Formula & Symmetry & System & Method & Atomic volume [Å³/atom] & experimental value \\
\hline
tetragonal BaOTe & P4/nmm, no. 129 & ISPIN = 1 & r2SCAN meta-GGA & 27.3 & - \\
MgSc7Cr8Te8O48 & P-1 & - & r2SCAN+U & 11.2 & - \\
trigonal InSe$_{3}$Si & P$\bar{3}$1m, no. 162 & - & vdW-DF3-opt2 & 24.9 & - \\
cubic GaRhY$_{2}$ & Fm$\bar{3}$m, no. 225 & - & r2SCAN meta-GGA & 21.4 & - \\
TmGaS3 & Ama2 & - & r2SCAN+rVV10 & 24.6 & - \\
cubic lanthanum gallium garnet & Ia$\bar{3}$d, no. 230 & - & r2SCAN meta-GGA & 12.7 & - \\
tetragonal Ag$_{3}$Mg$_{5}$ & P4/mmm, no. 123 & - & r2SCAN meta-GGA & 19.0 & - \\
grattarolaite (Fe3O3(PO4)) & R3m & - & r2SCAN+U & 11.6 & volume 11.54 Å³/atom (diffraction) \\
hexagonal AuHf$_{2}$N & P6$_{3}$/mmc, no. 194 & - & r2SCAN meta-GGA & 15.8 & - \\
tetragonal Pt$_{2}$SbSc$_{5}$ & I4/mcm, no. 140 & - & DFT (PBEsol) & 20.5 & - \\
monoclinic AsNSr$_{2}$Zn & P2$_{1}$/m, no. 11 & - & r2SCAN+rVV10 & 22.3 & - \\
cubic LaRu$_{4}$Sb$_{12}$ & Im$\bar{3}$, no. 204 & - & r2SCAN meta-GGA & 23.9 & - \\
Y2Mn2O7 & Fd-3m & - & r2SCAN meta-GGA & 11.0 & volume 11.03 Å³/atom (diffraction) \\
monoclinic Ca$_{2}$Rh$_{2}$Sb & C2/c, no. 15 & - & r2SCAN meta-GGA & 21.9 & - \\
Sn5V3O12F & P63/m & - & r2SCAN meta-GGA & 15.9 & - \\
triclinic BeO$_{32}$Pt$_{7}$S$_{8}$ & P$\bar{1}$, no. 2 & - & HSE06 hybrid DFT & 14.8 & - \\